Computed values

PET-OMat-S (machine-learned potential) run on Ni₄CaO₈ (space group R3̄m, no. 166), -1% uniaxial strain along [0001] finished: lowest optical phonon at the zone centre (negative if imaginary) = 124.4 cm⁻¹
PET-OMAD-S (machine-learned potential) run on Ti₆P (space group P3̄1m, no. 162) finished: formation energy = -0.24 eV/atom
DFT (PBEsol) run on SnNi₂La (space group R3̄m, no. 166) finished: volume = 19.5 Å³/atom
DFT-LDA run on Au₂Nb₂Ta₃Hf (space group I4mm, no. 107) finished: density of states within about 0.4 eV of the Fermi level = 0.862 states/eV per atom
PET-OMat-S (machine-learned potential) run on Co₄Ir (space group R3̄m, no. 166) finished: volume = 11.9 Å³/atom
DFT (PBEsol) run on RhTiAs (space group F4̄3m, no. 216) finished: elastic constant C44 = 75.74 GPa, Poisson's ratio (Hill average) = 0.345, longitudinal speed of sound in a polycrystal = 5.785 km/s, transverse speed of sound in a polycrystal = 2.814 km/s, elastic Debye temperature = 369.8 K
vdW-DF3-opt1 run on Rh₆Ti₂B (space group Fm3̄m, no. 225) finished: density of states within about 0.2 eV of the Fermi level = 0.578 states/eV per atom
r2SCAN meta-GGA run on TiAg₃F₇ (space group R3m, no. 160) (remark: without LO-TO splitting) finished: highest zone-center phonon frequency = 548 cm-1
r2SCAN meta-GGA run on CoGaF₆ (space group R3̄, no. 148) (remark: doubtful: the run may have ended in a false, metastable or unconverged electronic or spin state) finished: calculated band gap = 0.00 eV
PET-OMat-S (machine-learned potential) run on In4Ga3P3As4 (space group R3m), -1.5% uniaxial strain along [0001] finished: energy relative to the unstrained cell = 1.850 meV/atom, uniaxial stress, positive in tension = -1.526 GPa
r2SCAN+D3(BJ) run on InLiO₂ (space group I4̄2d, no. 122) finished: mean electron effective mass = 0.34 m_e
r2SCAN+D3(BJ) run on BaRaCaSeO6 (space group F-43m) (remark: without LO-TO splitting) finished: highest zone-center phonon frequency = 702 cm-1
OFR2 run on CuAgPS₄ (space group I4̄, no. 82), -4.5% biaxial strain in the (001) plane finished: density of states within about 0.2 eV of the Fermi level = 0.937 states/eV per atom
DFT (PBEsol) run on Au2NiSn (space group P4/mmm) finished: elastic Debye temperature = 174.4 K
MACE-MPA-0 (machine-learned potential) run on Cu₂BaGeS₄ (space group P3₁21, no. 152), -0.8% biaxial strain in the (0001) plane finished: energy relative to the unstrained cell = 0.862 meV/atom, mean in-plane stress, positive in tension = -0.779 GPa
SevenNet-l3i5 (machine-learned potential) run on pyrite-type SiN₂, -1% uniaxial strain along [111] finished: volume = 7.5 Å³/atom
MACE-MPA-0 (machine-learned potential) run on Sc2SnGeO7 (space group Cm) finished: shear modulus (Hill average) = 43.06 GPa, Young's modulus (Hill average) = 115.1 GPa, highest zone-centre vibration of the computed cell = 879.2 cm⁻¹, Poisson's ratio (Hill average) = 0.336, longitudinal speed of sound in a polycrystal = 6.368 km/s, transverse speed of sound in a polycrystal = 3.165 km/s
HSE06 hybrid DFT run on Pd₂Ta₃ (space group I4/mmm, no. 139), +1% biaxial strain in the (001) plane finished: lowest optical phonon at the zone centre (negative if imaginary) = 99.13 cm⁻¹
rVV10 run on PtSe2I6 (space group P-1) finished: bulk modulus = 17 GPa
PET-OMAD-S (machine-learned potential) run on Al₂CO (space group P4̄m2, no. 115), +2% biaxial strain in the (001) plane finished: energy relative to the unstrained cell = 3.806 meV/atom, mean in-plane stress, positive in tension = 3.213 GPa
HSE12s+SOC run on SrYAl4 (space group F-43m), +1% biaxial strain in the (110) plane finished: calculated band gap = 0.00 eV
MACE-MPA-0 (machine-learned potential) run on SnAu (space group P6/mmm, no. 191) (remark: doubtful: it relaxed to a cell whose proportions differ from the given one's by over 8%) finished: volume = 24.9 Å³/atom; vs experimental value: SnAu (P63/mmc): volume = 22.35 Å³/atom (diffraction)
vdW-DF2 run on NbZr3C4 (space group Pmmm) finished: density of states within about 0.2 eV of the Fermi level = 0.253 states/eV per atom
HSE06 hybrid DFT run on CdCa₂O₃ (space group P3̄m1, no. 164), on the lattice of Sr2CdO3 finished: calculated smallest direct gap = 3.236 eV